{"compound": "monoclinic O₆Sb₂W", "space_group": "Pc, monoclinic", "measured": "O6Sb2W (tungstibite, P21212): density = 6.9 g/cm³ (single crystal); O6Sb2W (P-1): band gap = 2.38 eV (nanostructure, UV-vis absorption edge of a suspension), band gap = 2.42 eV (nanostructure, UV-vis absorption edge of a suspension)", "method": "HSE06 hybrid DFT", "calculated lowest direct bandgap [eV]": 3.04, "calculated band-gap energy (incl. SOC) [eV]": 2.92, "D_calc [g/cm^3]": 6.68, "energy relative to competing phases [meV/atom]": -4}
{"compound": "hexagonal HfO₂", "space_group": "P-62m, hexagonal", "measured": "HfO2 (phase not stated): formation enthalpy = -271.5 kcal/mol, or -3.924 eV/atom (298 K)", "method": "GGA-PBE", "ΔH_f [eV per atom]": -3.29}
{"compound": "orthorhombic BaFeO₆Te", "space_group": "C222₁, orthorhombic", "method": "PBEsol+DMFT at 600 K, paramagnetic", "maximum root-mean-square z component of the instantaneous local moment in DMFT [Bohr magnetons]": 4.00, "largest long-time local moment (z component, paramagnetic DMFT) [Bohr magnetons]": 3.9, "paramagnetic bandgap E_g calculated with DMFT [eV]": 0.9}
{"compound": "Zr4IrTe3", "space_group": "P-6m2", "method": "r2SCAN meta-GGA", "D_calc [g/cm^3]": 8.28, "energy relative to competing phases [meV/atom]": 118, "atomization energy per atom [eV per atom]": 5.49, "Fermi-level density of states [per eV per atom]": 0.51}